We ran r2SCAN+rVV10 on monoclinic C10H10Cl2 (space group #4) and found that its volume per atom is 9.9 Å³/atom. Experiment gives it a volume of 10.33 Å³/atom (150 K, diffraction).
When monoclinic RbMgTiBr6 (space group #15) is calculated with r2SCAN+U+rVV10, the volume per atom is 33.4 Å³/atom.
When K3La2CeTe6 (space group C2/m) is calculated with r2SCAN+rVV10, the volume per atom is 38.1 Å³/atom.
We ran r2SCAN+rVV10 on tetragonal BaU2Te5 (space group #140) and found that its volume per atom is 32.6 Å³/atom.